First-principles data

Ga4NP3 (P3m1), under an applied pressure of 12 GPa / GGA-PBEsol / cell volume per atom: 16.1 A^3/atom
ZrCuAl (Imma), uniaxially strained by -1.5% along [010] / GGA-PBEsol / cell volume per atom: 15.8 A^3/atom
K2NiF4-type Sr2CrO4 / PET-OMat-S (machine-learned potential) / cell volume per atom: 13.5 A^3/atom; vs lab value: Sr2CrO4 (Pna21): volume = 14.80 Å³/atom (diffraction)
Ta3Co2Cu (P4/mmm) / LDA / cell volume per atom: 13.6 A^3/atom
La6AgAuO12 (C2/m) / HSE / cell volume per atom: 15.4 A^3/atom
SnIn2Se2Te2 (Imm2) / PET-MAD-S 1.6 (machine-learned potential) / cell volume per atom: 29.6 A^3/atom
VFeCoGa (F-43m), uniaxially strained by +1.6% along [001] / r²SCAN (remark: doubtful) / cell volume per atom: 11.7 A^3/atom
Tl3MnCl5 (I4/mcm) / PET-OMat-S (machine-learned potential) / cell volume per atom: 30.6 A^3/atom
BaInVF6 (P3m1), magnetic configuration: parallel / GGA-PBEsol / cell volume per atom: 14.7 A^3/atom
K2Ti4O9 (C2/m), uniaxially strained by +1.2% along [010] / r²SCAN / cell volume per atom: 13.3 A^3/atom
Ir4CuNi3 (Fmm2) / MACE-MPA-0 (machine-learned potential) / cell volume per atom: 13.0 A^3/atom
Hf5RhRu4 (P4/mmm) / r²SCAN / cell volume per atom: 16.8 A^3/atom